Y2Fe3Al in P63/mmc, (10-10) surface, 13.4 Å film
functional: HSE06
total magnetic moment per atom: 1.24 Bohr magnetons per atom

CoPt in P-3m1, (10-10) surface, 9.2 Å film
functional: HSE06
remark: doubtful: the cells may differ in a second way, such as a distortion that only some of them made, so their differences needn't come from the stated change
total magnetic moment per atom: 1.22 Bohr magnetons per atom

(010) Co₂CuSrF₈ surface in Cmmm, 10.8 Å film
functional: HSE06
total magnetic moment per atom: 0.58 Bohr magnetons per atom

(110) Al₂VTi surface in P4/mmm, 5.8 Å film
functional: r²SCAN+rVV10
remark: doubtful
total magnetic moment per atom: 0.31 Bohr magnetons per atom

(111) L12 Pt₃Cr surface in Pm-3m, 8.9 Å film
functional: HSE06
total magnetic moment per atom: 0.85 Bohr magnetons per atom

Co₄Rh₂Ir in C2/m
functional: HSE12s
total magnetic moment per atom: 1.53 Bohr magnetons per atom

Ir₃Ca₅S₆O₆ in P-62m
functional: vdW-DF-cx
total magnetic moment per atom: 0.15 Bohr magnetons per atom

(001) A15 Fe surface, 11.6 Å film
functional: r²SCAN+rVV10
total magnetic moment per atom: 2.75 Bohr magnetons per atom

V₃C, (100) surface slab, about 8 Å thick
functional: r²SCAN
total magnetic moment per atom: 0.23 Bohr magnetons per atom

VBaS₃, (110) surface slab, about 11 Å thick, with Te for the outermost S
functional: vdW-DF-cx
total magnetic moment per atom: 0.09 Bohr magnetons per atom

Fe2Co in P-3m1
functional: v2-sregTM
total magnetic moment per atom: 2.31 Bohr magnetons per atom

HfZrVS6 in Cm, sheet, 1 layer
functional: r²SCAN+D3(BJ)
total magnetic moment per atom: 0.11 Bohr magnetons per atom

MoFePtNi in I-4m2
functional: BEEF-vdW
total magnetic moment per atom: 0.50 Bohr magnetons per atom

Mn₂MgCl₆ in C2/m
functional: HSE06
remark: not the ground state
total magnetic moment per atom: 1.11 Bohr magnetons per atom

(110) PtCo₂ surface in I4/mmm, 3.7 Å film
functional: PBEsol+SOC
total magnetic moment per atom: 1.42 Bohr magnetons per atom

(110) SnCr₄S₈ surface in F-43m, 10.6 Å film
functional: PBEsol
total magnetic moment per atom: 0.80 Bohr magnetons per atom

Mo₂FeKO₈ in P-3m1
functional: HSE06
total magnetic moment per atom: 0.42 Bohr magnetons per atom

(10-10) ZnNi₂Co surface in R-3m, 5.8 Å film
functional: LDA
total magnetic moment per atom: 0.63 Bohr magnetons per atom

(110) NiPt₃ surface in Pmmm, 4.4 Å film
functional: PBEsol
total magnetic moment per atom: 0.40 Bohr magnetons per atom

InCoIrHf in Imm2
functional: HISS
total magnetic moment per atom: 0.25 Bohr magnetons per atom

AlCo₂Ru, (110) surface slab, about 8 Å thick, with Pt for the outermost Al
functional: HSEsol
total magnetic moment per atom: 1.46 Bohr magnetons per atom

(100) IrFe₂ surface in C2/m, 12.5 Å film
functional: BEEF-vdW
total magnetic moment per atom: 2.06 Bohr magnetons per atom

Pt₁₄CrNb in P-1
functional: HSE06
total magnetic moment per atom: 0.15 Bohr magnetons per atom

NiFeCaAs₂ in I-4m2
functional: OFR2
remark: not the ground state
total magnetic moment per atom: 0.42 Bohr magnetons per atom
observed: NiFeCaAs2 (alloy, I4/mmm): saturation moment per atom 0.04 μB (1.8 K, SQUID magnetization isotherm)

PdCo in R-3m
functional: LDA
total magnetic moment per atom: 1.01 Bohr magnetons per atom
observed: PdCo (Fm-3m): saturation moment per atom 1.16 μB (extrapolated to 0 K and infinite field, magnetic induction)

(10-10) La₂GdO₃ surface in P-3m1, 12.2 Å film
functional: HSE06
total magnetic moment per atom: 1.21 Bohr magnetons per atom

Co₅WTi₆ in Immm
functional: PBEsol
total magnetic moment per atom: 0.18 Bohr magnetons per atom

GaMnPdBa in Cm
functional: TASK
total magnetic moment per atom: 1.04 Bohr magnetons per atom

Fe2RhAu in I4/mmm, (100) surface, 7.6 Å film
functional: PBEsol
total magnetic moment per atom: 1.70 Bohr magnetons per atom

(010) Ni₂Pt₃Co surface in Cmmm, 5.7 Å film
functional: WC
total magnetic moment per atom: 0.79 Bohr magnetons per atom

Gd₂Ge₂O₇ in C2/m
functional: PBEsol
total magnetic moment per atom: 1.27 Bohr magnetons per atom

(110) Al₂CoFe surface in Fm-3m, 4.0 Å film
functional: HSE06
total magnetic moment per atom: 1.00 Bohr magnetons per atom